DFT results

formula, symmetry, functional, r²SCAN bandgap excluding SOC [eV], observed
CsP7, "Pbcm, No. 57", r²SCAN, 1.42, -
InNa3O6Sc2, "C2/m, No. 12", r²SCAN, 4.30, -
O6Sn2Th, "C2/m, No. 12", r²SCAN, 3.54, -
Ba2CaO6Se, "Fm-3m, No. 225", r²SCAN, 3.07, -
C9H14Br4, "P-1, No. 2", r²SCAN, 3.63, -
NaAgV2O4F4, P2/c, r²SCAN, 1.98, -
Pb4TeSe3, Cmmm, r²SCAN, 0.47, -
MoO6Sr3, "P1, No. 1", r²SCAN, 2.65, -
Sr3NiP2, Pnma, r²SCAN, 0.09, -
BiSe4Tl2Y, "P2/m, No. 10", r²SCAN, 0.74, -
C15H18O3, "C2, No. 5", r²SCAN, 2.24, -
Ba2SiSe4, Ama2, r²SCAN, 2.99, -
K2Mo3O12Th, "C2/c, No. 15", r²SCAN, 3.99, -
C8H16B2CaN4, "Ccce, No. 68", r²SCAN, 3.31, -
P2Sr4Te, "Fd-3m, No. 227", r²SCAN, 1.74, -
C10H18O4Sn2, "P-1, No. 2", r²SCAN, 3.32, -
PdScSe3Y, "Cmcm, No. 63", r²SCAN, 0.35, -
Ag3Ge5P6, I-43m, r²SCAN, 0.68, "band gap 0.76 eV (single crystal, p-type)"
ordered KBr0.5Cl0.5, "R-3m, No. 166", r²SCAN, 5.30, -
B2H2In2Na2O18P4, "P2_1/c, No. 14", r²SCAN, 5.18, -
Ag2BaS2Se2Si, "C2, No. 5", r²SCAN, 1.03, -
C10H18N4O4S3, P-1, r²SCAN, 4.00, -
Se2W, "P-6m2, No. 187", r²SCAN, 1.20, "Se2W (P-6m2): optical gap 1.61 eV (film, 1 layer, optical absorption edge)"
Ba2Be2CeP4, "C2/m, No. 12", r²SCAN, 0.79, -